With r2SCAN+rVV10, we obtain for CsVBr3 (space group P6_3/mmc) (remark: not the ground state) a net magnetic moment μ of 0.60 μ_B/atom.

Calculations on Mn2CoNiSi2 (space group P-6m2) (1 + 1 superlattice) with RPBE yield a net magnetic moment μ of 0.76 μ_B/atom.

With GGA-PBE, we obtain for Co3Ir (space group P6_3/mmc) a net magnetic moment μ of 1.24 μ_B/atom.

Calculations on Co2AgPd (space group P-6m2) (4 + 4 superlattice) with GGA-PBE yield a net magnetic moment μ of 0.99 μ_B/atom.

Calculations on Cu3RhN (space group Pm-3m) with GGA-PBEsol yield a net magnetic moment μ of 0.00 μ_B/atom.

With LDA, we obtain for Co2PdPtNi2 (space group P3m1) (1 + 1 superlattice) a net magnetic moment μ of 0.90 μ_B/atom.

With LDA, we obtain for VSnSe2S2 (space group P-3m1) (4 + 4 superlattice) a net magnetic moment μ of 0.16 μ_B/atom.

Calculations on Mn2S2TeSe (space group Pm) (1 + 1 superlattice) with HSE yield a net magnetic moment μ of 1.06 μ_B/atom.

With r²SCAN, we obtain for Sr2MnWO6 (space group Fm-3m) a net magnetic moment μ of 0.43 μ_B/atom.

With GGA-PBE, we obtain for CeCu2SiGe (space group I4mm) a net magnetic moment μ of 0.09 μ_B/atom.

With GGA-PBE, we obtain for FeCoB2 (space group Amm2) a net magnetic moment μ of 0.19 μ_B/atom.

Calculations on DyPtBi (space group F-43m) with LDA yield a net magnetic moment μ of 1.61 μ_B/atom.

Calculations on MoVS4 (space group P-6m2) with LDA yield a net magnetic moment μ of 0.00 μ_B/atom.

Calculations on fcc Co with GGA-PBE yield a net magnetic moment μ of 1.63 μ_B/atom. In experiments on Co (Fm-3m), the saturation moment per atom is 1.7 μB (fcc, bulk phase value).

Calculations on Fe2CoRhN (space group P4/mmm) (1 + 1 superlattice) with r²SCAN yield a net magnetic moment μ of 1.66 μ_B/atom.

With GGA-PBEsol, we obtain for Mn3InC (space group Pm-3m) a net magnetic moment μ of 0.86 μ_B/atom.

With GGA-PBE, we obtain for C15 ZrFe2 (space group Fd-3m) a net magnetic moment μ of 1.00 μ_B/atom. In experiments on ZrFe2 (Fd-3m), the saturation moment per atom is 1.07 μB (C15).

Calculations on IrNiPtCu3 (space group P3m1) (1 + 1 superlattice) with r²SCAN yield a net magnetic moment μ of 0.21 μ_B/atom.

Calculations on Mn3Fe3SnGe (space group P-6m2) (1 + 1 superlattice) with GGA-PBEsol yield a net magnetic moment μ of 1.31 μ_B/atom.

Calculations on LaCoNiGe2 (space group P4/nmm) (1 + 1 superlattice) with vdW-DF-C09 (remark: doubtful) yield a net magnetic moment μ of 0.12 μ_B/atom.

Calculations on Cr4CN3 (space group Cmmm) with GGA-PBEsol (remark: not the ground state) yield a net magnetic moment μ of 0.78 μ_B/atom.

With LDA (VWN), we obtain for MnCoAs2P2 (space group P2/m) (1 + 1 superlattice) a net magnetic moment μ of 0.12 μ_B/atom.

With GGA-PBE, we obtain for Fe4Co2AgAu (space group Pmmm) (2 + 2 superlattice) a net magnetic moment μ of 1.76 μ_B/atom.

With GGA-PBE, we obtain for half-Heusler GdPtBi a net magnetic moment μ of 2.33 μ_B/atom. As measured, GdPtBi (F-43m) has a saturation moment per atom of 2.167 μB (single crystal, in a saturating field, 1.4 K, high-field magnetisation).

Calculations on TiWAl2Co2 (space group P-4m2) (2 + 2 superlattice) with GGA-PBEsol yield a net magnetic moment μ of 0.04 μ_B/atom.

With GGA-PBE, we obtain for hexagonal Gd2O3 a net magnetic moment μ of 2.80 μ_B/atom.

With GGA-PBE, we obtain for Co4NiCu3 (space group P2) a net magnetic moment μ of 0.90 μ_B/atom.